According to MACE-MPA-0 (machine-learned potential), NaLiMn4S8 (F-43m) has a bulk modulus K of 56 GPa. According to MACE-MPA-0 (machine-learned potential), Ba2SrHf3O9 (Pmm2) has a bulk modulus K of 159 GPa. When InP (zincblende, F-43m) is measured, the bulk modulus is 72.3 GPa. At the PBE level, InP (R-3m) shows a bulk modulus K of 53 GPa. According to AM05, wurtzite SiGe has a bulk modulus K of 80 GPa. According to r2SCAN, Cu2AlGaO4 (P-3m1) has a bulk modulus K of 181 GPa. Experiment gives SiO2 (P42/mnm) a bulk modulus of 308 GPa (Brillouin scattering). According to MACE-MPA-0 (machine-learned potential), stishovite (SiO2) (P42/mnm) has a bulk modulus K of 281 GPa. At the r2SCAN level, TiTaC2 (P4/mmm) shows a bulk modulus K of 304 GPa. At the r2SCAN level, LaPb3 (Pm-3m) shows a bulk modulus K of 52 GPa. At the LDA level, RbAgF3 (Pm-3m) shows a bulk modulus K of 82 GPa. As measured, TiN (Fm-3m) has a bulk modulus of 277 GPa. At the PBEsol level, rock-salt TiN (Fm-3m) shows a bulk modulus K of 302 GPa. Measurements on BaTiO3 (R3m) find a bulk modulus of 124 GPa (rhombohedral perovskite, 175 K, high-pressure neutron powder diffraction). At the PBEsol level, rhombohedral BaTiO3 (R3m) shows a bulk modulus K of 124 GPa. According to PBEsol, NbAl (Cmmm) has a bulk modulus K of 151 GPa.